Nb2FeB2H in P4/mbm by r²SCAN → compression modulus 250 GPa
LiCoO₂ (lithium cobalt oxide) in I4̄2d by r²SCAN → volume per atom 11 Å³/atom; vs observed: LiCoO2 (R-3m): volume = 8.04 Å³/atom (298 K, diffraction)
Sc₃AuO (scandium gold oxide) in Pm3̄m by GGA-PBE → volumetric mass density 6.89 g/cm^3, E_compound − E_competing phases -29 meV per atom, atomisation energy per atom 5.31 eV atom⁻¹, density of states at the Fermi level 0.80 per eV per atom
CsOH·3H₂O in Cm by r2SCAN+rVV10 → volume per atom 10 Å³/atom; vs observed: CsH7O4 (P21/c): volume = 10.76 Å³/atom (diffraction)
Ba2Mg2TiN4 in P42/mcm by r2SCAN+rVV10 → volumetric mass density 4.70 g/cm^3, E_compound − E_competing phases 178 meV per atom, atomisation energy per atom 4.62 eV atom⁻¹
NaBeP (sodium beryllium phosphide) in Pnma by r2SCAN+rVV10 → volumetric mass density 2.39 g/cm^3, E_compound − E_competing phases 122 meV per atom, atomisation energy per atom 3.32 eV atom⁻¹
Cs3SbS3 in R3c by GGA-PBE → volume per atom 41 Å³/atom
BeO (beryllium oxide) in P6₃/mmc by GGA-PBE → net spin moment 0.0 μ_B/atom